Computed values

Q: What does HSE06+D3(BJ) give for Tl2O2ClI [Pmm2] (+3.6% biaxial strain in the (001) plane, other dimensions held)?
A: The calculated band gap is 0.7 eV.

Task: estimate the r²SCAN result for Br2ILi [R-3m, #166].
Answer: directionally averaged hole effective mass (harmonic mean) 1.061 m₀

Task: estimate the PET-OMat-S (machine-learned potential) result for zinc blende BeSe [F-43m, #216].
Answer: average volume per atom 17 Å³/atom

Task: estimate the PBEsol result for Cs3SbTe3 [R3m, #160].
Answer: a-axis length 11.91 Å, cell parameter along the c axis 7.711 Å, density 4.747 g/cc and average nearest-neighbour interatomic distance 3.193 Å

Task: estimate the r2SCAN+D3(BJ) result for InAl6N7 [R3m] (+1% uniaxial strain along [0001]).
Answer: elastic strain energy 1.445 meV/atom and tension-positive uniaxial stress 4.207 GPa

Q: What does r²SCAN give for Al5Ru [Pmmm, #47]?
A: The calculated band gap is 0.0 eV.

Q: What does optB86b-vdW give for As2BaSc2 [I4/mmm, #139]?
A: The heat of formation is -1.1 eV/atom.

Task: estimate the vdW-DF2 result for SrCaSn2Te3S [Pm].
Answer: average volume per atom 36 Å³/atom

Q: What does evGW0@r2SCAN give for MgGa2SnN4 [I-42m]?
A: The calculated min. direct gap is 2.573 eV.

Task: estimate the PBE0 result for Ag2GaScSe4 [I-4, #82].
Answer: calculated band gap 3.1 eV

Q: What does M06-SX give for AsB5N3P [Imm2, #44]?
A: The calculated min. direct gap is 1.423 eV.

Experimentally, GeMg2O4 (Fd-3m) at ambient pressure has a volume of 10.01 Å³/atom (diffraction).
Task: estimate the PBEsol result for GeMg2O4 [Imma, #74] (at 8 gigapascals).
Answer: average volume per atom 10 Å³/atom